DFT results

| compound | space group | system | functional | remark | result | experiment |
|---|---|---|---|---|---|---|
| GaIn3AlN5 | R3m | - | r2SCAN | - | cell volume per atom 13.7 Å3/atom | - |
| InSnS3 | C2/m | on the lattice of InGeS3 | evGW0@r2SCAN | - | calculated bandgap 1.98 eV | - |
| Au3Ga | Pnma | - | SCAN+rVV10 | doubtful: it includes the strain energy of another functional's geometry | E_f -0.13 eV per atom | - |
| W3CrO12 | Cm | at 10 GPa | HSE06 | - | calculated Eg^dir 2.216 eV | - |
| Cd3Hg2SSe4 | R3m | - | MACE-MPA-0 (machine-learned potential) | - | E_f -0.46 eV per atom | - |
| AsSb | P63mc | - | rev-vdW-DF2 | - | E_f 0.20 eV per atom | - |
| LaLu2TaO7 | Cmcm | +0.75% biaxial strain in the (001) plane | PBEsol | - | E_onset (α = 10 μm⁻¹) 4.191 eV; power reflection coefficient at 589 nm 15.88 %; n at 589 nm 2.325; extinction coefficient κ (λ = 589 nm) 0.000; n at 193 nm 2.226; extinction coefficient κ (λ = 193 nm) 1.004 | - |
| orthorhombic inverse perovskite Sr3SiO | - | +0.75% shear strain between [100] and [010] | PBEsol | - | calculated bandgap 0.29 eV | Sr3SiO (Pnma): optical gap = 0.84 eV (from a Tauc plot for a direct gap, at room temperature, by diffuse reflectance, on a pressed powder) |
| Heusler MnCo2Si | - | -1.2% biaxial strain in the (001) plane | HSE06 | - | calculated bandgap 0.00 eV | unstrained MnCo2Si (full-Heusler, Fm-3m): band gap = 0 eV (metallic, no gap) |
| V3Mo5 | P4/mmm | - | PET-OMat-S (machine-learned potential) | - | C44 54.02 GPa; Voigt-Reuss-Hill Poisson ratio ν_VRH 0.351; longitudinal wave speed cL in a polycrystal 6.083 km/s; transverse sound velocity vt of the polycrystalline aggregate 2.917 km/s; Debye temperature from elastic constants 397.6 K | - |
| C7H5P | Pc | - | HSE06+D3 | - | mean P-site bond distance (CN = 2) 1.718 Å | - |
| neptunium nitride | P6_3/mmc | - | r2SCAN | doubtful | E_f -1.34 eV per atom | NpN (Fm-3m): formation enthalpy = -305 kJ/mol (298.15 K, assessed value, from vaporisation data near 2000 K, vapour pressure measurements) |
| ZnInPS | R3m | - | PBEsol | - | C33 128.5 GPa; C44 27.19 GPa; Voigt-Reuss-Hill Poisson ratio ν_VRH 0.303; longitudinal wave speed cL in a polycrystal 4.971 km/s; transverse sound velocity vt of the polycrystalline aggregate 2.643 km/s; Debye temperature from elastic constants 311.5 K | - |
| TiTa5Al2 | P-4m2 | - | SevenNet-l3i5 (machine-learned potential) | - | E_f -0.18 eV per atom | - |
| Bi2S3 | P31c | -0.8% biaxial strain in the (0001) plane | GLLB-SC | - | calculated bandgap 2.20 eV | unstrained Bi2S3 (orthorhombic, Pnma): band gap = 1.3 eV |
| V4C2SnPb | P-6m2 | - | r2SCAN | - | calculated density 8.274 g cm⁻³; mean nearest-neighbour (NN) spacing 2.266 Å; unit-cell edge length a 3.152 Å; c-axis length 12.91 Å; mean Pb-site bond distance (CN = 6) 2.967 Å | - |